AgNaClI (space group P4/mmm, tetragonal) by revPBE => computed band gap Eg 0.90 eV
LaCa₃Ge₈ (space group P4̄m2, tetragonal), (100)-plane biaxial strain: -0.5% by PW91 => computed band gap Eg 0.00 eV
Mo₃VSeTe₇, freestanding sheet by PBE+D3(BJ) => computed band gap Eg 0.00 eV
Zr₂CaBaO₆ (space group Amm2, orthorhombic) by HSE03 => computed band gap Eg 4.64 eV
RuMo₂ (space group Fm3̄m, cubic) by DFT-LDA => computed band gap Eg 0.00 eV
NbTaO₅ (space group P2/m, monoclinic) by DFT-LDA => computed band gap Eg 2.65 eV
MgSiO₃ (magnesium metasilicate) (space group C2/m, monoclinic), (100)-plane biaxial strain: -1.5% by RPBE => computed band gap Eg 5.07 eV [experiment: unstrained MgSiO3 (enstatite, Pbca): band gap 8.8 eV (300 K, normal-incidence specular reflectance)]
Hf₂ZrPb₃O₉ (space group Cmm2, orthorhombic) by PBE+rVV10L => computed band gap Eg 2.19 eV
Co₃IrSi₄ (space group R3, rhombohedral), shear strain of +4.5% between the [0001] and [11̄00] directions by rSCAN => computed band gap Eg 0.00 eV
SnGeSi4N8 (space group R3m) by WC => computed band gap Eg 2.06 eV
WHf₂SiO₈ (space group I4̄m2, tetragonal) by DFT (PBEsol) => computed band gap Eg 0.00 eV
SiC (silicon carbide) (space group P3m1, trigonal) by GW (G0W0@PBEsol) => computed band gap Eg 2.59 eV [experiment: SiC (6H, P63mc): band gap 2.9 eV (300 K, indirect)]
GeSi₄C₅ (space group Cm, monoclinic) by DFT-LDA => computed band gap Eg 1.37 eV
InCu₂ScO₄ (space group P3̄m1, trigonal), +1% uniaxial deformation along [11̄00] by DFT (PBE) => computed band gap Eg 0.62 eV
P₄S₃Se₃ (space group Cm, monoclinic), (001)-plane biaxial strain: +2.4% by RPBE+D3 => computed band gap Eg 0.00 eV
NiBr2 (space group R-3m), +2.4% biaxial strain in the (0001) plane, other dimensions held by DFT-LDA => computed band gap Eg 0.27 eV [experiment: unstrained NiBr2 (R-3m): band gap 3.5 eV (single crystal, 100 K, photoconductivity)]
gamma-gallium(II) selenide by DFT (PBEsol) => computed band gap Eg 0.86 eV [experiment: band gap 2.0 eV]
MgLi2 (space group Fd-3m), -1% biaxial strain in the (001) plane by DFT (PBEsol) => computed band gap Eg 0.00 eV
LaYAl2O6 (space group Imm2) by revTPSS => computed band gap Eg 4.09 eV
cubic Laves phase Zn₂Mg, Fd-3m symmetry before optimization by r2SCAN meta-GGA => computed band gap Eg 0.00 eV [experiment: Zn2Mg (P63/mmc): band gap 0 eV (metallic, no gap)]
HfZrO₄ (HZO) (space group P4̄m2, tetragonal), (100)-plane biaxial strain: +3% by LAK => computed band gap Eg 4.89 eV
PtHfS₂Se₂ (space group P3m1, trigonal), +2% uniaxial deformation along [11̄00] by DFT (PBE) => computed band gap Eg 0.47 eV
tetragonal PTO (space group P4mm, tetragonal), (110)-plane biaxial strain: +1% by GW (G0W0@LDA) => computed band gap Eg 3.22 eV
Ge₃Si₇ (space group Imm2, orthorhombic), (001)-plane biaxial strain: +3%, cell clamped out of plane by r2SCAN meta-GGA => computed band gap Eg 0.53 eV [experiment: Si0.70Ge0.30 (alloy, amorphous): optical gap 1.5 eV (film, hydrogenated (a-Si1-xGex:H))]